Simulation summary

Q: What does r2SCAN meta-GGA give for Cl<sub>2</sub>NbSe<sub>2</sub>Ta in Pmn2<sub>1</sub>, no. 31?
A: The average electron effective mass is 0.71 m0.

Task: estimate the r2SCAN meta-GGA result for F<sub>2</sub>IKO<sub>2</sub> in Pca2<sub>1</sub>, no. 29.
Answer: crystallographic density D<sub>x</sub> 3.74 g/cc and E<sub>coh</sub> per atom 3.14 eV per atom

Q: What does r2SCAN meta-GGA give for Ga<sub>2</sub>MgPt in Fm-3m, no. 225?
A: The crystallographic density D<sub>x</sub> is 9.48 g/cc, the formation energy with respect to competing phases is 295 meV atom⁻¹, the E<sub>coh</sub> per atom is 3.61 eV per atom and the density of states at the Fermi energy is 0.47 per eV per atom.

Task: estimate the r2SCAN+rVV10 result for Cl<sub>2</sub>Ge in Pnma, no. 62.
Answer: E<sub>form</sub> -0.93 eV per atom

Task: estimate the r2SCAN meta-GGA result for IMoS in F-43m, no. 216 (remark: without LO-TO splitting).
Answer: maximum zone-center phonon frequency (no LO-TO splitting) 451 cm⁻¹

Task: estimate the DD-r2SCANH with spin-orbit coupling result for Br<sub>3</sub>GeNa in R3c, no. 161.
Answer: DD-r2SCANH minimum direct gap minus fundamental gap 0.00 eV

Task: estimate the r2SCAN+rVV10 result for HfO<sub>3</sub>Pb in R-3c, no. 167.
Answer: crystallographic density D<sub>x</sub> 10.44 g/cc and E<sub>coh</sub> per atom 6.47 eV per atom

Task: estimate the DFT (PBEsol) result for PtTeTh in P4/nmm, no. 129.
Answer: ρ<sub>ph</sub>(300 K) along the most conductive axis 19.21 micro-ohm cm, maximum-to-minimum directional resistivity ratio 5.95, phonon contribution to the electrical resistivity at 77 K (Ziman formula) 5.71 micro-ohm cm, relative temperature coefficient of the electron-phonon resistivity, d(ln ρ)/dT, at room temperature 0.34 % per K, Drude transport lifetime τ<sub>tr</sub> at room temperature 18.0 fs and plasma frequency (PBEsol) 3.19 eV

Q: What does r2SCAN meta-GGA give for NaBa4B3P6 in Im-3m?
A: The crystallographic density D<sub>x</sub> is 3.24 g/cc, the formation energy with respect to competing phases is 96 meV atom⁻¹ and the E<sub>coh</sub> per atom is 4.25 eV per atom.

Q: What does PBEsol, Reuss's bound at 300 K give for Dy2NiAs2 in R-3m?
A: The PBEsol-calculated K<sub>Reuss</sub> at room temperature is 100 GPa.

Q: What does a learned potential, quasi-harmonic to first order, on a structure that the potential relaxed and DFT didn't give for Ba2Au17 in R-3m?
A: The average linear thermal expansion coefficient at room temperature (machine-learning potential) is 14.4 ×10⁻⁶ K⁻¹, the mean α<sub>L</sub> (ML potential, 300–1000 K) is 14.6 ×10⁻⁶ K⁻¹, the average Grüneisen parameter at room temperature from a machine-learning potential is 2.61, the MLIP-predicted isochoric thermal pressure coefficient at room temperature is 5.41 MPa/K, the a-axis CTE at room temperature (MLIP) is 14.2 ×10⁻⁶ K⁻¹ and the linear thermal expansion coefficient along the b axis at room temperature from a machine-learned potential is 14.2 ×10⁻⁶ K⁻¹.

Q: What does r2SCAN+rVV10 give for Al<sub>23</sub>AsO<sub>36</sub> in P1, no. 1?
A: The crystallographic density D<sub>x</sub> is 4.08 g/cc, the formation energy with respect to competing phases is 49 meV atom⁻¹ and the E<sub>coh</sub> per atom is 6.43 eV per atom.

Task: estimate the r2SCAN+rVV10, with polar phonons by Feynman's polaron result for AgRbTe in P4/nmm, no. 129.
Answer: large-polaron mass m<sub>pol</sub> (electrons) 0.201 m0

Q: What does r2SCAN meta-GGA give for CsCl-type LiPd in Pm-3m, no. 221?
A: The r2SCAN electron-phonon resistivity at room temperature in the lowest-resistivity direction is 2.71 micro-ohm cm, the resistivity ratio of the least conductive to the most conductive direction at the r2SCAN level is 1, the ρ<sub>ph</sub>(77 K) from Ziman's formula with r2SCAN is 0.46 micro-ohm cm, the phonon-limited (1/ρ)(dρ/dT) at room temperature from r2SCAN is 0.38 % per K, the electron transport lifetime τ<sub>tr</sub> at room temperature (Drude model, r2SCAN) is 35.2 fs and the r2SCAN plasma frequency is 7.17 eV.

Q: What does r2SCAN, for the best-conducting or the mean polarisation give for In<sub>2</sub>MgNi in Cmcm, no. 63?
A: The E<sub>pl</sub> of the lowest plasmon mode (best-conducting or average polarization) is 12.54 eV.

Task: estimate the a learned potential, harmonic, on a structure that the potential relaxed and DFT didn't result for NbSbSi in P4/nmm, no. 129 (element: Sb).
Answer: lowest Γ-point optical phonon frequency from a machine-learned potential (negative if imaginary) 110 cm⁻¹, MLIP highest zone-center phonon frequency without the non-analytical correction 383 cm⁻¹, phonon ω<sub>min</sub> over cell-doubling q (ML potential, < 0 if imaginary) 71 cm⁻¹, imaginary soft-mode frequency from an ML potential (most negative value, 0 if none) 0 cm⁻¹, maximum phonon frequency (machine-learning potential) 403 cm⁻¹ and average phonon frequency from a machine-learning interatomic potential 225 cm⁻¹

Task: estimate the DFT (PBEsol) result for Ni<sub>2</sub>RbSi<sub>2</sub> in I4/mmm, no. 139.
Answer: volume per atom 20.1 Å3/atom

Q: What does r2SCAN meta-GGA give for Tl3BiF6 in P-6?
A: The E<sub>form</sub> is -2.12 eV per atom.

Q: What does PBEsol, quasi-harmonic to first order give for HfTi2O in Cmmm?
A: The α<sub>L</sub> (directional mean, 300 K, PBEsol) is 7.9 ×10⁻⁶ K⁻¹, the PBEsol mean coefficient of linear thermal expansion (CLTE) between 300 and 1000 K is 8.9 ×10⁻⁶ K⁻¹ and the average Grüneisen parameter at room temperature (PBEsol) is 1.46.

Q: What does r2SCAN meta-GGA give for GeNiPt in P4/nmm, no. 129?
A: The E<sub>form</sub> is -0.37 eV per atom.

Task: estimate the HSE06 hybrid DFT result for N<sub>3</sub>NaZr<sub>2</sub> in P-3m1, no. 164.
Answer: computed band gap 2.82 eV

Q: What does r2SCAN+rVV10 give for KSbBr2Cl2 in P2/c?
A: The crystallographic density D<sub>x</sub> is 3.44 g/cc, the formation energy with respect to competing phases is 20 meV atom⁻¹ and the E<sub>coh</sub> per atom is 2.86 eV per atom.

Q: What does r2SCAN, for the best-conducting or the mean polarisation give for LiMg3Pd4Sb4 in P-43m?
A: The E<sub>pl</sub> of the lowest plasmon mode (best-conducting or average polarization) is 2.38 eV.

Task: estimate the r2SCAN meta-GGA result for LiNdO<sub>6</sub>Ti<sub>2</sub> in Pmc2<sub>1</sub>, no. 26.
Answer: strongest IR peak position 263 cm⁻¹, I<sub>IR</sub> of the most intense line 2010 km/mol per formula unit, total IR intensity per unit volume 138.77 km/mol per Å³, relative contribution of the strongest band to the total infrared intensity 13 % and highest Γ-point phonon frequency without LO–TO splitting 816 cm⁻¹

Q: What does r2SCAN+D4 give for HgPt<sub>3</sub>Se<sub>2</sub> in R-3m, no. 166?
A: The volume per atom is 23.4 Å3/atom.

Q: What does DFT (PBEsol) give for AsTl<sub>2</sub> in P-62m, no. 189?
A: The E<sub>form</sub> is 0.07 eV per atom.

Task: estimate the r2SCAN+rVV10 result for Bi<sub>2</sub>CaMg<sub>2</sub> in P-3m1, no. 164.
Answer: electron DOS mass 1.09 m0, lightest principal electron mass 0.23 m0, maximum directional electron effective mass 1.32 m0, CB to CB+1 separation ΔE at the CBM k-point 1.57 eV, hole density-of-states effective mass 0.41 m0 and smallest principal effective mass of holes 0.13 m0
When it is measured, the hole mass is 0.46 m_e (single crystal, density-of-states mass from room-temperature Seebeck and Hall data).

Task: estimate the r2SCAN+rVV10 result for PrRh2IrB2 in Cmmm.
Answer: current spin polarization P (majority minus minority) 0.0 %, square root of the Fermi-surface average of v_F² 4.92 10⁵ m/s, min. plasma freq. over all directions 3.26 eV, ρλ product 11.9 10⁻¹⁶ Ω m², ρ<sub>0λ</sub> along the optimal transport axis 6.0 10⁻¹⁶ Ω m² and (ρλ)_max (worst axis) 23.8 10⁻¹⁶ Ω m²

Task: estimate the an independent-particle absorption spectrum (r2SCAN+rVV10, shifted to HSE06's gap) result for Be3As2 in Pn-3m.
Answer: photon energy at which the absorption coefficient reaches 1 μm⁻¹ 0.61 eV, ε<sub>∞</sub> (IPA) 12.31, spread of the absorption onset energy E<sub>onset</sub> between polarisations 0.00 eV and computed absorption onset relative to the band gap 0.03 eV

Task: estimate the r2SCAN meta-GGA result for Li<sub>2</sub>P<sub>2</sub>Y in I4/mmm, no. 139.
Answer: highest Γ-point phonon frequency without LO–TO splitting 468 cm⁻¹, wavenumber of the softest optical phonon 139 cm⁻¹ and rms vibrational wavenumber 289 cm⁻¹

Q: What does r2SCAN+rVV10 give for BeF<sub>3</sub>Na in R-3c, no. 167?
A: The computed band gap is 8.00 eV.

Task: estimate the DFT-LDA result for YTiNbO6 in P21/c.
Answer: magnetization M 0.00 μB per atom